First-principles data

crystal; symmetry; system; experiment; functional; remark; maximum zone-center phonon frequency (no LO-TO splitting) [cm-1]
KZnSb; P-6m2; under biaxial strain of +4.5% in the (0001) plane; -; DFT-PBEsol; without LO-TO splitting; 162
rutile SnO2; P42/mnm; -1% biaxial strain in the (001) plane; unstrained SnO2 (rutile, P42/mnm): highest zone-centre phonon 777 cm⁻¹ (single crystal, B2g mode); PBEsol+D3; without LO-TO splitting; 752
ScCuS2; P3m1; -; -; DFT-PBEsol; without LO-TO splitting; 371
ScInN2; R-3m; -; -; DFT-PBEsol; without LO-TO splitting; 610
SnGeSi4; I-4m2; -; -; PET-OMAD-S (machine-learned potential); without LO-TO splitting; 458
NiAgCu2; P4/mmm; -; -; AM05; without LO-TO splitting; 259
InAl2PAs2; I-4m2; -; -; DFT-PBEsol; without LO-TO splitting; 397
B3 zinc(II) oxide; -; +2.4% (001) biaxial strain, out-of-plane dimension fixed; ZnO (P63mc): highest zone-centre phonon 552 cm⁻¹ (the silent B1 mode, at 10 K, by inelastic neutron scattering, on a single crystal); PET-OMat-S+D3(BJ) (machine-learned potential); without LO-TO splitting; 346